Calculated properties

Measurements on unstrained HfN (Fm-3m) find a band gap of 0 eV (a metal, no gap). Within GGA-PBE, HfN (P63/mmc) (ε_biax = -1.5% in the (0001) plane) is found to have a theoretical energy gap of 0.00 eV.
Cs2CdHgCl6 (Fm-3m) was studied in WC, where its theoretical energy gap equals 0.36 eV.
Within GGA-PBEsol, ordered Hf0.5Zr0.5Se2 (R-3m) (ε_biax = +1.5% in the (0001) plane) is found to have a theoretical energy gap of 0.00 eV.
LaGdV2O6 (P4/mmm) was studied in HSE (remark: not the ground state), where its theoretical energy gap equals 0.00 eV.
Experimentally, unstrained ZnS (4H, P63mc) has a band gap of 3.85 eV. 4H-ZnS (ε_biax = -2.25% in the (0001) plane) was studied in GGA-PBE, where its theoretical energy gap equals 2.07 eV.
Within SCAN, GeSiO4 (P321) (at 6 GPa) is found to have a theoretical energy gap of 4.76 eV.
Within GW (G₀W₀@PBE), InGa2N3 (I-4m2) (+2% biaxial strain in the (001) plane, other dimensions held) is found to have a theoretical energy gap of 1.17 eV.
Ba3ZrTi2O9 (P4/mmm) ([100], [001] shear strain component = +1.5%) was studied in HSE, where its theoretical energy gap equals 3.25 eV.
Within revTPSS, ordered Si0.5Sn0.5 (I-4m2) is found to have a theoretical energy gap of 0.00 eV.
Within r²SCAN, Cu3Mn (Pmmm) (remark: not the ground state) is found to have a theoretical energy gap of 0.00 eV.
Within GGA-PBEsol, a sheet of GeSe (+2% biaxial strain in its plane) is found to have a theoretical energy gap of 1.04 eV.
Within GGA-PBE, ordered In0.25Ga0.75P (R3m) (+2.4% (11-20) biaxial strain, out-of-plane dimension fixed) is found to have a theoretical energy gap of 0.68 eV.
Within HSE06@PBE, CdZn2O3 (Imm2) (ε_biax = +0.75% in the (001) plane) is found to have a theoretical energy gap of 1.72 eV.
In experiments on In0.5Ga0.5N (alloy, wurtzite, P63mc), the band gap is 1.75 eV (film, 295 K, optical absorption). GaInN2 (P3m1) was studied in LDA, where its theoretical energy gap equals 0.45 eV.
CuGeSb2S5 (P3m1) (ε_biax = +0.5% in the (0001) plane) was studied in rev-vdW-DF2, where its theoretical energy gap equals 0.00 eV.
Ga2PCl (P-6m2) was studied in GLLB-SC, where its theoretical energy gap equals 1.98 eV.
Measurements on Si0.5Ge0.5 (alloy, amorphous) find an optical gap of 1.43 eV (film, hydrogenated a-Si,Ge:H, about 50 at.% Ge, magnetron sputtered, Tauc plot). zinc-blende Si0.5Ge0.5 (F-43m) was studied in HSE, where its theoretical energy gap equals 1.12 eV.
In the lab, GeSb4Te7 (amorphous) shows an optical gap of 0.5 eV (film, optical transmission). Within HSE06@PBE, hexagonal GeSb4Te7 (remark: doubtful: the step to a band edge, which was taken from another method's bands, may not hold here) is found to have a theoretical energy gap of 0.30 eV.
Within GGA-PBEsol, CaIn2 (P63/mmc) (ε_biax = +1.2% in the (0001) plane) is found to have a theoretical energy gap of 0.00 eV.
Ga4B3P7 (Cm) (+3% uniaxial deformation along [001], cell otherwise fixed) was studied in GGA-PBE, where its theoretical energy gap equals 0.63 eV.
Experimentally, SrNi2Ge2 (I4/mmm) has a band gap of 0 eV (ThCr2Si2 type, a metal, no gap). Within vdW-DF-cx, SrNi2Ge2 (I4/mmm) is found to have a theoretical energy gap of 0.00 eV.
BaAg2O2 (I41/amd) was studied in GGA-PBEsol, where its theoretical energy gap equals 1.88 eV.
A 2D form of TaSn3Se8 was studied in GGA-PBEsol, where its theoretical energy gap equals 0.00 eV.
Within SCAN, Ti2Ni2GeSi (P21/m) (ε_biax = +1% in the (010) plane) is found to have a theoretical energy gap of 0.00 eV.
Within PBE0@PBE, HfSi2O6 (C222) is found to have a theoretical energy gap of 7.44 eV.
In experiments on unstrained Si3N4 (amorphous), the band gap is 5.0 eV (approximate value). Within HSE06@PBE, willemite-II Si3N4 (I-43d) (-1.5% strain applied along the [001] axis) is found to have a theoretical energy gap of 5.45 eV.
Within GW (G₀W₀@PBE), ScInN2 (P4/mmm) (-3% uniaxial strain along [110]) is found to have a theoretical energy gap of 1.25 eV.
Within LDA, Ni3Ga4 (C2/m) ([010], [100] shear strain component = +4.5%) is found to have a theoretical energy gap of 0.00 eV.
Experimentally, KF (Fm-3m) has a band gap of 10.9 eV (rocksalt, 80 K, direct, Γ15(3/2)-Γ1 interband threshold, optical absorption). Within GGA-PBEsol, rock-salt KF is found to have a theoretical energy gap of 6.13 eV.
Ni9Al2Ge (P-3m1) was studied in vdW-DF2, where its theoretical energy gap equals 0.00 eV.
Experiment gives TlBiS2 (R-3m) at ambient pressure a band gap of 0.4 eV. Within HSE06@PBE, TlBiS2 (R-3m) (P = 0.5 GPa) is found to have a theoretical energy gap of 0.83 eV.
Experimentally, unstrained PbSe0.5Te0.5 (alloy, Fm-3m) has a band gap of 0.3 eV (300 K, optical gap). Within PBEsol0, ordered PbSe0.5Te0.5 (R-3m) (ε_biax = +0.5% in the (0001) plane) is found to have a theoretical energy gap of 1.54 eV.